Computed values

Task: estimate the r2SCAN+rVV10 result for TlSbS2 (#15).
Answer: formation energy -0.4 eV/atom

Task: estimate the DFT (r2SCAN) result for 211 MAX phase Zr2AlC.
Answer: formation energy -0.7 eV/atom

Task: estimate the DFT (r2SCAN) result for K5IO6 (#12).
Answer: energy to give off O2 2.91 eV per molecule and mass that the first step gives off as O2 15.3 %

Q: What does DFT (r2SCAN) give for DyFeGe2 (P21/m) (remark: 4f moments left out)?
A: The net magnetic moment is 0.0 μB/atom.

Q: What does DFT-PBEsol give for calcite-type AlBO3 (#167)?
A: The Debye mean of the sound speeds is 6.89 km/s, the highest sound speed in any direction is 11.91 km/s, the lowest sound speed in any direction is 5.40 km/s, the acoustic impedance of a polycrystal is 38.1 MRayl and the least lattice thermal conductivity at 300 K by Cahill's model is 1.84 W/(m K).

Task: estimate the r2SCAN+U result for FePaO4 (I41/amd).
Answer: net magnetic moment 0.0 μB/atom

Q: What does hybrid DFT (HSE06) give for LiAcSe2 (#156)?
A: The calculated band gap is 3.5 eV.

Q: What does DFT (r2SCAN) give for Pa3NbS4 (#221)?
A: The density is 9.60 g/cm³, the energy above competing phases is 111 meV/atom, the cohesive energy is 6.18 eV/atom and the states at Fermi level is 1.03 per eV per atom.

Q: What does hybrid DFT (HSE06) give for Ra2CdAs2 (Cmc21)?
A: The calculated least direct gap is 0.73 eV.

Task: estimate the DFT (r2SCAN) result for ScNi2BeZn2 (#191).
Answer: formation energy -0.4 eV/atom

Task: estimate the r2SCAN, harmonic result for YPb (Cmcm).
Answer: lowest optical phonon at Γ (negative if imaginary) by r2SCAN 43 cm⁻¹, highest phonon at Γ without the LO shift by r2SCAN 153 cm⁻¹, lowest phonon among the waves that double the cell (negative if imaginary) by r2SCAN 24 cm⁻¹, most imaginary phonon (negative, or 0 if there is none) by r2SCAN 0 cm⁻¹, top of the phonon spectrum by r2SCAN 160 cm⁻¹ and mean phonon frequency by r2SCAN 101 cm⁻¹

Q: What does DFT (r2SCAN) give for the (100) surface of Na2TiO3 (#36)?
A: The surface energy is 0.4 J/m2.

Q: What does DFT (r2SCAN) give for NaMg(SO4)F (C2/c)?
A: The electronic permittivity by r2SCAN is 2.26.

Q: What does DFT (r2SCAN) give for CuCl2 (#9)?
A: The largest atomic moment is 0.57 μB, the magnetisation is 0.00 T and the lead of parallel spins over the best other order is -3 meV per magnetic atom.
Experimentally, CuCl2 (monoclinic layered, C2/m) has an ordered moment of 0.5 μB (for Cu, 2 K, neutron powder diffraction).

Q: What does r2SCAN+U give for BaMnO2 (#166)?
A: The net magnetic moment is 0.0 μB/atom.

Q: What does a learned potential, which relaxed it where DFT didn't give for Tl2SeO3 (P-1)?
A: The volume, as a learned potential alone relaxes it is 19.71 Å³ per atom, the formation energy, as a learned potential alone relaxes it is -0.908 eV per atom and the energy above rivals, as a learned potential alone relaxes it is -54 meV per atom.

Q: What does r2SCAN+rVV10 give for Th3U2Pd2Pt13 (#12)?
A: The density is 17.93 g/cm³, the energy above competing phases is -2 meV/atom, the cohesive energy is 6.99 eV/atom and the states at Fermi level is 0.19 per eV per atom.

Task: estimate the r2SCAN+rVV10 result for AuInO2 (#166).
Answer: shear modulus 35 GPa and Young's modulus 97 GPa

Task: estimate the DFT (r2SCAN) result for EuYScZrO6 (#4).
Answer: formation energy -3.7 eV/atom

Task: estimate the DFT-PBE result for 1H-CaAlSi.
Answer: density 2.36 g/cm³, energy above competing phases 2 meV/atom, cohesive energy 3.69 eV/atom and states at Fermi level 0.35 per eV per atom

Task: estimate the HSEsol result for ordered CsCd0.5Zn0.5As (#187).
Answer: net magnetic moment 0.0 μB/atom

Task: estimate the DFT (r2SCAN) result for Sr2NiO3Cl (#129).
Answer: density 4.92 g/cm³, energy above competing phases 8 meV/atom, cohesive energy 4.93 eV/atom and states at Fermi level 0.17 per eV per atom

Task: estimate the r2SCAN+U result for Ba2AgMoO6 (#128).
Answer: formation energy -2.2 eV/atom

Task: estimate the r2SCAN+rVV10 result for SbSCl (#62).
Answer: formation energy -0.7 eV/atom